Calculated properties

Formula; Symmetry; System; experiment; Functional; Remark; Theoretical band gap [eV]
ZnLiNaSe₂(110) surface; No. 12; 7.6 Å film; -; PBEsol+D3(BJ); -; 2.21
Sc2Al3Ge2; C2/m; (100) surface, 4.8 Å film; -; hybrid DFT (HSE06); -; 0.00
SrPdP; I41md; -; -; BLYP; -; 0.00
Mo₈Nb₂Hf; No. 12; -; -; OFR2; -; 0.00
Sn₂ZnHf₆; -; (10-10) film, about 13 Å thick (on the ordered crystal's own axes), with Pb for the outermost Sn; -; hybrid DFT (HSE06); -; 0.00
Ti₃C(100) surface; No. 71; 9.1 Å film; -; hybrid DFT (HSE06); -; 0.00
W2Cr; -; (101) film, about 12 Å thick ({310} on the underlying cubic axes), with Si for the outermost W; -; DFT (PBEsol); -; 0.00
PdCr₂V; No. 40; -; -; DFT (PBEsol); -; 0.00
AuAg₃Ta₈; No. 1; -; -; HSE12s; -; 0.00
MnS₂; No. 166; sheet, 1 layer; bulk MnS2 (Pa-3): band gap 2.0 eV (approximate value quoted from Zhou et al.); hybrid DFT (HSE06); doubtful; 0.59
CrCo; Pmma; -; -; r2SCAN+rVV10; -; 0.00
CuHgSI; Pna21; (100) surface, 10.6 Å film; -; HSEsol; -; 2.17
ZnCoLa(10-10) surface; No. 189; 18.2 Å film; -; hybrid DFT (HSE06); -; 0.00
Mo₂Ta; No. 227; -; -; DFT (r2SCAN); -; 0.00
Ag2GeSSe2; Cmc21; -; -; vdW-DF3-opt2; doubtful: the gap is so narrow that the bands may be crossed or inverted; 0.05
VCuK₂S₄(100) surface; No. 70; 5.3 Å film; -; DFT (r2SCAN); -; 0.38